Calculated properties

## cubic FeVSb, at the lattice parameters of NbFeSb
DFT (PBEsol) results
average electron effective mass: 0.56 mₑ

## GeSe, sheet, +2.25% uniaxial strain along a shortest lattice vector
HSE06@PBE results
electron affinity (EA): 3.33 eV

## omega-Ta
DFT-LDA results
volume per atom: 17.6 Å³ per atom
expt.: Ta (P-421m): volume = 18.44 Å³/atom (295 K, diffraction)

## TiNiLi2S4 (P2/m, no. 10), under uniaxial strain of +2% in the [001] direction
PET-OMat-S (machine-learned potential) results
volume per atom: 16.1 Å³ per atom

## InBNSb (P3m1, no. 156), +1.5% isotropic strain within the (11-20) plane
DFT (PBEsol) results
a: 3.631 angstrom
cell parameter along the c axis: 6.204 angstrom
crystallographic density D_x: 6.201 g/cm3
average distance from each atom to its closest neighbor: 1.900 angstrom
shortest Sb–neighbor distance in the first coordination shell: 2.309 angstrom
maximum distance from Sb to its first-shell neighbors: 2.310 angstrom

## Mn3Na2K2O6 (P-1, no. 2)
PBE+U results
a: 4.643 angstrom
b-axis lattice constant: 6.173 angstrom
cell parameter along the c axis: 8.384 angstrom

## NbScSr2O6 (P4/mmm, no. 123)
DFT (PBE) results
formation energy from the elements: -3.07 eV per atom

## CoMnZr2Se2 (R3m, no. 160), -1% isotropic strain within the (0001) plane
DFT (PBE) results
remark: doubtful
average DOS within approximately ±0.2 eV of the Fermi level: 0.054 states/eV per atom

## Pd2EuGe2 (P4/nmm, no. 129), -0.75% isotropic strain within the (110) plane
DFT (PBE) results
maximum atom-resolved spin moment: 6.485 Bohr magnetons
energy relative to the unstrained structure: 0.781 meV per atom
half-trace of the in-plane stress tensor (compression negative): -0.718 GPa

## β-Cu2BaS2, uniaxial [100] strain of +2%, laterally clamped
PBE+D3 results
minimum optical phonon frequency ω_min at the Γ point (imaginary modes negative): 69.45 1/cm

## Pb2OF5 (C2/m, no. 12)
DFT (PBE) results
directional harmonic mean hole mass ⟨1/m_h*⟩⁻¹: 1.499 mₑ

## Al2ZnP2I2 (C2, no. 5), +2% isotropic strain within the (001) plane
r2SCAN meta-GGA results
calculated bandgap energy: 1.23 eV

## ReMoSe4 (P-6m2, no. 187), at p = 3 GPa
DFT-LDA results
average DOS within approximately ±0.2 eV of the Fermi level: 0.488 states/eV per atom

## AlRuLa2O6 (P4/mmm, no. 123), at p = 5 GPa
DFT (PBEsol) results
average DOS within approximately ±0.2 eV of the Fermi level: 0.347 states/eV per atom

## WIrO5 (Amm2, no. 38), under uniaxial strain of +1% in the [010] direction
PET-MAD-S 1.6 (machine-learned potential) results
energy relative to the unstrained structure: 1.372 meV per atom
stress along the uniaxial loading direction (positive for tension): 3.368 GPa

## PbYPS (P4/mmm, no. 123)
SevenNet-0 (machine-learned potential) results
volume per atom: 24.5 Å³ per atom